MgSc2V2Cd [Cmmm, orthorhombic] ((001)-plane biaxial strain: +2.4%, cell clamped out of plane) was studied in PBEsol, where its density of states within about 0.2 eV of the Fermi energy equals 0.665 states/eV per atom, its ΔE vs. the undeformed cell equals 9.218 meV atom⁻¹ and its average in-plane stress (tensile positive) equals 3.212 GPa.
Within BLYP, Mo2RuCoSi2 [Pmmm, orthorhombic] (+2.4% equibiaxial strain in (001)) is found to have a density of states within about 0.2 eV of the Fermi energy of 0.706 states/eV per atom.
Within revPBE, A15 Mo3Ga is found to have a density of states within about 0.2 eV of the Fermi energy of 0.450 states/eV per atom.
NbWSe2Te2 [P-6m2, hexagonal] was studied in rev-vdW-DF2, where its density of states within about 0.2 eV of the Fermi energy equals 0.589 states/eV per atom.
Within PBEsol, Na6CO [P-6m2] is found to have a density of states within about 0.2 eV of the Fermi energy of 0.328 states/eV per atom.
InSn [Pm-3m, cubic] was studied in r²SCAN, where its density of states within about 0.2 eV of the Fermi energy equals 0.524 states/eV per atom and its Fermi velocity averaged over the Fermi surface equals 13.46 10⁵ m/s.
Within PBEsol, Fe2CoPd2Ni3 [C2/m, monoclinic] (+0.8% equibiaxial strain in (010)) is found to have a density of states within about 0.2 eV of the Fermi energy of 0.742 states/eV per atom, a spin polarisation near the Fermi level of -62.58 %, a max. atomic spin moment ms of 2.958 μB and a ΔE vs. the undeformed cell of 1.837 meV atom⁻¹.
Within r²SCAN, Sc2AuSn [F-43m, cubic] is found to have a density of states within about 0.2 eV of the Fermi energy of 1.846 states/eV per atom and a Fermi velocity averaged over the Fermi surface of 1.470 10⁵ m/s.
Co2NiCu2Al5 [P4mm, tetragonal] (+1.5% equibiaxial strain in (001)) was studied in PBEsol, where its density of states within about 0.2 eV of the Fermi energy equals 0.376 states/eV per atom, its spin polarisation near the Fermi level equals 9.76 %, its max. atomic spin moment ms equals 0.466 μB, its ΔE vs. the undeformed cell equals 3.371 meV atom⁻¹ and its average in-plane stress (tensile positive) equals 2.883 GPa.
TiNbSi4 [Amm2, orthorhombic] was studied in revPBE, where its density of states within about 0.2 eV of the Fermi energy equals 0.414 states/eV per atom.
Within PBEsol, ε-Ag3Sn (+1.6% equibiaxial strain in (010)) is found to have a density of states within about 0.2 eV of the Fermi energy of 0.285 states/eV per atom.
Within PBEsol, TiTaGe2Si2 [F222, orthorhombic] is found to have a density of states within about 0.2 eV of the Fermi energy of 0.281 states/eV per atom.
In the lab, unstrained SrCr2As2 (I4/mmm) shows an ordered moment of 1.9 μB (polycrystal, for Cr, 12 K, neutron powder diffraction). SrCr2As2 [I4/mmm, tetragonal] (uniaxially strained by +2.4% along [001]) was studied in BLYP, where its density of states within about 0.2 eV of the Fermi energy equals 0.673 states/eV per atom and its max. atomic spin moment ms equals 2.428 μB.
Within PBE, a sheet of TiSeTe (on the lattice of MoSeTe) is found to have a density of states within about 0.2 eV of the Fermi energy of 0.790 states/eV per atom.
CaHfNi2C2 [P-4m2] was studied in AM05, where its density of states within about 0.2 eV of the Fermi energy equals 0.494 states/eV per atom.
Within PBEsol, a nanosheet of HfNbS4 (uniaxial strain of -1.2% parallel to the shortest primitive vector) is found to have a density of states within about 0.2 eV of the Fermi energy of 0.339 states/eV per atom, a ΔE vs. the undeformed cell of 1.598 meV atom⁻¹ and a uniaxial membrane stress (negative in compression) of -1.135 N/m.
TiTaNb2N4 [P3m1, trigonal] (-3% equibiaxial strain in (0001)) was studied in r²SCAN+D3(BJ), where its density of states within about 0.2 eV of the Fermi energy equals 0.218 states/eV per atom, its ΔE vs. the undeformed cell equals 47.00 meV atom⁻¹ and its average in-plane stress (tensile positive) equals -25.87 GPa.
ZrTi2N3 [P-3m1, trigonal] was studied in PBE, where its density of states within about 0.2 eV of the Fermi energy equals 0.361 states/eV per atom.
Within PBE, TaNiSi2 [P4/mmm] is found to have a density of states within about 0.2 eV of the Fermi energy of 0.602 states/eV per atom.
When VFe (Pm-3m) is measured, the ordered moment is 0.91 μB (for Fe, ordered alloy, average Fe moment). B2 VFe was studied in AM05, where its density of states within about 0.2 eV of the Fermi energy equals 1.400 states/eV per atom, its Fermi velocity averaged over the Fermi surface equals 2.672 10⁵ m/s, its spin polarisation near the Fermi level equals 59.35 % and its max. atomic spin moment ms equals 0.870 μB.
HfZr2Nb2N5 [R3m, rhombohedral] (-0.8% equibiaxial strain in (0001)) was studied in r²SCAN, where its density of states within about 0.2 eV of the Fermi energy equals 0.331 states/eV per atom, its ΔE vs. the undeformed cell equals 1.968 meV atom⁻¹ and its average in-plane stress (tensile positive) equals -3.637 GPa.
Mg3Cd [P63/mmc, hexagonal] was studied in PBE+SOC (remark: doubtful), where its density of states within about 0.2 eV of the Fermi energy equals 0.313 states/eV per atom.
Experiment gives Fe0.5Ni0.5 (alloy, Fm-3m) an ordered moment of 2.6 μB (for Fe, neutron diffraction and magnetometry). NiFe [R-3m, rhombohedral] was studied in PBE, where its density of states within about 0.2 eV of the Fermi energy equals 0.844 states/eV per atom, its Fermi velocity averaged over the Fermi surface equals 3.648 10⁵ m/s, its spin polarisation near the Fermi level equals -54.26 % and its max. atomic spin moment ms equals 2.499 μB.
Fe4Co3Ni [Pmm2, orthorhombic] (-2% equibiaxial strain in (010)) was studied in PBEsol (remark: doubtful), where its density of states within about 0.2 eV of the Fermi energy equals 1.441 states/eV per atom, its spin polarisation near the Fermi level equals 27.42 %, its max. atomic spin moment ms equals 2.112 μB, its ΔE vs. the undeformed cell equals -2.234 meV atom⁻¹ and its average in-plane stress (tensile positive) equals -6.579 GPa.